Simulation summary

Crystal; Symmetry; System; experiment; Functional; Remark; Result
AgAuRu₄Y₆; I4/mmm; -; -; r²SCAN+SOC; -; formation energy -0.49 eV atom⁻¹
indium; I4/mmm; +1.6% uniaxial deformation along [110], cell otherwise fixed; -; r2SCAN meta-GGA; -; "average nearest-neighbor distance 3.235 Å; shortest bond length from In to its first coordination sphere 3.235 Å; distance from In to its farthest first-shell neighbor 3.438 Å"
Ni₂Si₂Y; I4/mmm; -; volume = 14.97 Å³/atom (diffraction); r2SCAN meta-GGA; -; volume per atom 14.8 A^3/atom
HfPtZn2; Fm-3m; -; -; HSE06 hybrid DFT; -; calculated band-gap energy 0.00 eV
CsKNa₂Te₂; P4mm; -; -; HSE06 hybrid DFT; -; "mass per unit volume 3.425 g/cc; average nearest-neighbor distance 3.360 Å; lattice constant a 5.203 Å; c 8.472 Å; average distance from the Te site to its 4 nearest neighbors 3.153 Å"
FeIr₃; P4/mmm; -; -; PBEsol+DMFT; -; "maximum long-time d-shell magnetic moment in the paramagnetic phase 0.800 μB; maximum instantaneous local moment of a d shell 2.037 μB; quasi-particle mass in units of the bare band mass 1.396"
S₃SeV₂; Pm; -; -; HSE06+D3(BJ); doubtful; calculated band-gap energy 0.48 eV
Cs2SrPb2Se4; C2/m; -0.5% biaxial strain in the (001) plane; -; optPBE-vdW; -; volume per atom 37.5 A^3/atom
Al₇InPd₄; P4̄3m; -; -; TM; -; volume per atom 17.5 A^3/atom
Hg₆MgTe₇; R3m; -; -; PET-MAD-S 1.6+D3(BJ) (machine-learned potential); -; volume per atom 34.6 A^3/atom
alpha-AgGaO2; R-3m; +4.5% shear strain between [1-100] and [11-20]; unstrained AgGaO2 (β, cristobalite structure, Pna21): band gap = 2.18 eV; GW (G0W0@PBEsol); -; calculated minimum direct band gap 3.033 eV
stannite BeCu₂S₄Sn; -; -; -; HSE06 hybrid DFT; -; volume per atom 18.5 A^3/atom
BaBrSe; Immm; -; -; PBE0; -; calculated minimum direct band gap 3.590 eV
CaMg2S3; P-3m1; -; -; HSE06 hybrid DFT; -; calculated minimum direct band gap 4.489 eV
AgBr₃ClRb₂; Amm2; -; -; r2SCAN meta-GGA; -; frequency of the lowest Γ-point optical mode (negative values denote imaginary frequencies) 51.39 1/cm
TlAu2Sb; R-3m; -; -; r2SCAN meta-GGA; -; "mass per unit volume 12.33 g/cc; average nearest-neighbor distance 2.861 Å; lattice constant a 4.216 Å; c 18.91 Å; average distance from the Tl site to its 6 nearest neighbors 2.983 Å"
Ge2Al3GaO8; P1; -; -; MACE-MPA-0 (machine-learned potential); -; "Hill shear modulus 30.36 GPa; E_Hill 77.94 GPa; maximum zone-centre vibrational frequency of the computational cell 959.3 1/cm; ΔE_mix vs. Ama2 GeGa₂O₄ and Ama2 GeAl₂O₄ 2.130 meV atom⁻¹; Hill-averaged Poisson ratio 0.283; aggregate compressional wave velocity VP 5.441 km s⁻¹"
Ca₃SrZn₂; P4mm; -; -; r2SCAN meta-GGA; -; bulk modulus K 24 GPa
MgOZr₃; Pm3̄m; -; -; MS2; doubtful: it includes the strain energy of another functional's geometry; formation energy -1.08 eV atom⁻¹
Hg₄PbS₄Se; R3m; -; -; r2SCAN meta-GGA; -; calculated band-gap energy 0.26 eV
Cu₃LiTe₄Ti; P4̄3m; -; -; WC; -; formation energy -0.43 eV atom⁻¹
PbSeSnTe; Amm2; -; -; rev-vdW-DF2; -; volume per atom 30.3 A^3/atom
In₃Rh₄Ti; P4/mmm; -; -; vdW-DF; doubtful: it includes the strain energy of another functional's geometry; formation energy -0.41 eV atom⁻¹
Al₂In₄P₃Sb₃; P3m1; uniaxial [112̄0] strain of +0.8%; -; r2SCAN meta-GGA; -; frequency of the lowest Γ-point optical mode (negative values denote imaginary frequencies) 27.81 1/cm